{"compound": "TeSe3O", "space_group": "P1", "system": "+1% biaxial strain in the (010) plane", "method": "PBEsol", "remark": "without LO-TO splitting", "highest Γ-point phonon frequency [cm-1]": 551}
{"compound": "Hg2Zn3S2Te3", "space_group": "Imm2", "system": "under uniaxial strain of +1% in the [100] direction", "method": "PET-MAD-S 1.6 (machine-learned potential)", "remark": "without LO-TO splitting", "highest Γ-point phonon frequency [cm-1]": 270}
{"compound": "TiCr5", "space_group": "C2/m", "method": "PBEsol", "remark": "without LO-TO splitting", "highest Γ-point phonon frequency [cm-1]": 361}
{"compound": "MoV2C2", "space_group": "R-3m", "system": "cell parameters taken from ZrV2C2", "method": "HSE06", "remark": "without LO-TO splitting", "highest Γ-point phonon frequency [cm-1]": 614}
{"compound": "In2GaAl2As5", "space_group": "I-4m2", "method": "r²SCAN", "remark": "without LO-TO splitting", "highest Γ-point phonon frequency [cm-1]": 374}
{"compound": "B3PAsSb", "space_group": "Cm", "method": "PET-OMAD-S (machine-learned potential)", "remark": "without LO-TO splitting", "highest Γ-point phonon frequency [cm-1]": 758}
{"compound": "SrCaSi", "space_group": "P4_2/mmc", "method": "SevenNet-0 (machine-learned potential)", "remark": "without LO-TO splitting", "highest Γ-point phonon frequency [cm-1]": 205}
{"compound": "Zn5S2SeTe2", "space_group": "R3m", "system": "under uniaxial strain of +0.5% in the [1-100] direction", "method": "HSE06", "remark": "without LO-TO splitting", "highest Γ-point phonon frequency [cm-1]": 325}
{"compound": "MgSiPBi", "space_group": "I2_12_12_1", "method": "AM05", "remark": "without LO-TO splitting", "highest Γ-point phonon frequency [cm-1]": 427}
{"compound": "SiCl3", "space_group": "R-3", "system": "under 2 GPa", "method": "rVV10", "remark": "without LO-TO splitting", "highest Γ-point phonon frequency [cm-1]": 606}
{"compound": "MgCuNi2C", "space_group": "P4/mmm", "method": "r²SCAN", "remark": "without LO-TO splitting", "highest Γ-point phonon frequency [cm-1]": 602}
{"compound": "Zn2PAt", "space_group": "I-42d", "method": "r²SCAN", "remark": "without LO-TO splitting", "highest Γ-point phonon frequency [cm-1]": 404}
{"compound": "TiCo2Al3", "space_group": "P4/mmm", "method": "PET-OMat-S (machine-learned potential)", "remark": "without LO-TO splitting", "highest Γ-point phonon frequency [cm-1]": 373}
{"compound": "CsYIn2I4Br2", "space_group": "P1", "method": "PBEsol", "remark": "without LO-TO splitting", "highest Γ-point phonon frequency [cm-1]": 175}
{"compound": "NbMoSi4", "space_group": "P4/mmm", "method": "HSE06", "remark": "without LO-TO splitting", "highest Γ-point phonon frequency [cm-1]": 424}
{"compound": "Hf3ZrAl2", "space_group": "P-3m1", "method": "MACE-MPA-0 (machine-learned potential)", "remark": "without LO-TO splitting", "highest Γ-point phonon frequency [cm-1]": 301}
{"compound": "Ga", "space_group": "R-3m", "system": "under 2 GPa", "method": "PET-OMat-S (machine-learned potential)", "remark": "without LO-TO splitting", "highest Γ-point phonon frequency [cm-1]": 268, "lab value": "Ga (Cmce) at ambient pressure: highest zone-centre phonon 246 cm⁻¹ (Raman scattering)"}
{"compound": "ScNi4In", "space_group": "Cmmm", "method": "HSE03", "remark": "without LO-TO splitting", "highest Γ-point phonon frequency [cm-1]": 343}
{"compound": "TiRh", "space_group": "P2/m", "method": "PET-OMat-S (machine-learned potential)", "remark": "without LO-TO splitting", "highest Γ-point phonon frequency [cm-1]": 260}
{"compound": "GaAl4As3N2", "space_group": "R3m", "method": "PBEsol", "remark": "without LO-TO splitting", "highest Γ-point phonon frequency [cm-1]": 678}
{"compound": "In3AlSe6", "space_group": "R3", "system": "biaxial ε∥ = +0.75%, (0001) plane", "method": "SevenNet-0 (machine-learned potential)", "remark": "without LO-TO splitting", "highest Γ-point phonon frequency [cm-1]": 238}
{"compound": "Hf4PdPt3Ge4", "space_group": "P-43m", "system": "on the lattice of Ti4PdPt3Ge4", "method": "PBEsol", "remark": "without LO-TO splitting", "highest Γ-point phonon frequency [cm-1]": 256}
{"compound": "YCo2P2", "space_group": "I4/mmm", "method": "PET-OMat-S (machine-learned potential)", "remark": "without LO-TO splitting", "highest Γ-point phonon frequency [cm-1]": 372}
{"compound": "Mn2AlPb", "space_group": "I4mm", "method": "HSE12s", "remark": "doubtful: differences from other cells or methods may come from unequal k-meshes, smearings or other settings; without LO-TO splitting", "highest Γ-point phonon frequency [cm-1]": 356}